Simulation summary

Q: What does LDA give for K5NaSe3 [P-62m]?
A: The formation energy is -0.95 eV/atom.

Q: What does PET-OMat-S+D3(BJ) (machine-learned potential) give for Ga2TeSe [R3m]?
A: The formation energy is -0.41 eV/atom.

Task: estimate the r2SCAN+rVV10 result for HgSnS2 [P-6m2] (remark: doubtful: it includes the strain energy of another functional's geometry).
Answer: formation energy -0.14 eV/atom

Task: estimate the PBEsol result for Hf2TiVO8 [Pm].
Answer: formation energy -2.98 eV/atom

Q: What does r2SCAN+D3(BJ) give for Ga6Se2Te7 [C2/m]?
A: The formation energy is -0.29 eV/atom.

Q: What does SevenNet-l3i5 (machine-learned potential) give for ScAlO3 [R-3c]?
A: The formation energy is -3.17 eV/atom.

Task: estimate the PET-OMat-S (machine-learned potential) result for Ta3NbCo8 [P3m1].
Answer: formation energy -0.20 eV/atom

Q: What does PBEsol give for NaGe2 [P-3m1]?
A: The formation energy is -0.04 eV/atom.

Q: What does PBEsol give for Mg2Mn3AlSe8 [R-3m]?
A: The formation energy is -0.66 eV/atom.

Task: estimate the LDA result for AuPb2Sn2 [Ccc2] (remark: doubtful: it includes the strain energy of another functional's geometry).
Answer: formation energy -0.06 eV/atom

Q: What does PBEsol give for TiTaMo [Imma]?
A: The formation energy is -0.06 eV/atom.

Task: estimate the PBEsol result for PtPdNiSi [Pmc21].
Answer: formation energy -0.36 eV/atom

Q: What does PBE give for La2Fe4Si3Sb [P4mm]?
A: The formation energy is -0.54 eV/atom.

Q: What does optB86b-vdW give for η-MgZn2 [P63/mmc]?
A: The formation energy is -0.13 eV/atom.
In experiments on it, the formation enthalpy is -32.7 kJ/mol, or -0.113 eV/atom (298 K, tin solution calorimetry).

Task: estimate the PET-OMAD-S (machine-learned potential) result for Ta2NbC3 [Immm].
Answer: formation energy -0.67 eV/atom

Task: estimate the PBE+U result for Na2Ni3NbO8 [R-3m].
Answer: formation energy -1.64 eV/atom

Q: What does LAK give for ScTaO4 [I41md] (remark: doubtful: it includes the strain energy of another functional's geometry)?
A: The formation energy is -3.56 eV/atom.

Task: estimate the PBEsol result for TaVGe2Si2 [Cm].
Answer: formation energy -0.35 eV/atom

Q: What does PBE give for In3P2As [I-4m2]?
A: The formation energy is -0.24 eV/atom.

Task: estimate the optB88-vdW result for Tl2BrCl [P4/mmm].
Answer: formation energy -1.13 eV/atom

Q: What does PET-OMat-S (machine-learned potential) give for FeNiSbI [P3m1] (remark: doubtful: it relaxed to a cell whose proportions differ from the given one's by over 8%)?
A: The formation energy is 0.18 eV/atom.

Task: estimate the PW91 result for TiTaSi2 [Pmmm].
Answer: formation energy -0.36 eV/atom

Task: estimate the rev-vdW-DF2 result for MnBi2Te4 [R-3m].
Answer: formation energy -0.15 eV/atom

Task: estimate the MACE-MPA-0 (machine-learned potential) result for In4GaP4As [Imm2].
Answer: formation energy -0.26 eV/atom

Q: What does PET-OMat-S (machine-learned potential) give for TaW2Si6 [C2/m]?
A: The formation energy is -0.35 eV/atom.

Q: What does PBE give for TiCuInAl [P4mm]?
A: The formation energy is -0.17 eV/atom.

Q: What does PBE give for Mo2Ni3Sn [P63/mmc]?
A: The formation energy is 0.04 eV/atom.

Task: estimate the SevenNet-l3i5+D3(BJ) (machine-learned potential) result for PCl3 [P63].
Answer: formation energy -0.79 eV/atom

Q: What does optB88-vdW give for SnPtTe4 [P-3m1]?
A: The formation energy is -0.21 eV/atom.

Q: What does LDA give for Hf2ZrMoN4 [P-6m2] (P-6m2 chemical order, 14% hetero-pairs) (remark: doubtful: it includes the strain energy of another functional's geometry)?
A: The formation energy is -1.51 eV/atom.

Task: estimate the PBEsol result for AlB4P5 [Cm].
Answer: formation energy -0.32 eV/atom

Q: What does SevenNet-0 (machine-learned potential) give for YRuBi [F-43m]?
A: The formation energy is -0.45 eV/atom.